DFT results

Sb₂SeTe₂ (space group R3m, no. 160), -1% uniaxial strain along [11-20] by vdW-DF-cx → calculated smallest direct gap 0.209 eV [measured: unstrained Sb2SeTe2 (alloy, R-3m): band gap = 0.24 eV (300 K, infrared transmission)]
ordered Hg₀.₅Zn₀.₅S (space group P3m1, no. 156), -2% uniaxial strain along [11-20] by GGA-PBEsol (remark: doubtful: the gap is so narrow that the bands may be crossed or inverted) → calculated band gap 0.09 eV
TaSi2C2Sn (space group Imm2) by GGA-PBEsol → volume 14.5 Å³ per atom
WRu₃N₄ (tungsten ruthenium nitride) (space group P3̄m1, no. 164), on the lattice of WMo3N4 by GGA-PBEsol → density of states within about 0.2 eV of the Fermi level 0.903 states/eV per atom
HfWGeSiO8 (space group P-1) by PET-MAD-S 1.6 (machine-learned potential) → lowest optical phonon at the zone centre (negative if imaginary) 119.3 cm⁻¹
NaMnSb (sodium manganese antimonide) (space group P4/nmm, no. 129), +1% uniaxial strain along [110] by GGA-PBEsol → lattice constant a 4.332 Å, lattice constant c 7.385 Å, density 4.786 g/cm³, mean distance to the nearest neighbour 2.857 Å, shortest distance from Sb to its first shell of neighbours 2.689 Å, longest distance from Sb to its first shell of neighbours 2.689 Å [measured: unstrained NaMnSb (Cu2Sb type, P4/nmm): density = 4.39 g/cm³ (measured density); unstrained NaMnSb (P4/nmm): a = 4.478, c = 7.555 Å (neutron powder diffraction)]
intermetallic Th₃Pb₂ (space group P4/mbm, no. 127) by r²SCAN → volume 31.8 Å³ per atom
Ge₂BiSb₃Te₈ (space group Pm, no. 6), -2.4% biaxial strain in the (001) plane, other dimensions held by rev-vdW-DF2 → energy relative to the unstrained cell 12.43 meV/atom, mean in-plane stress, positive in tension -2.538 GPa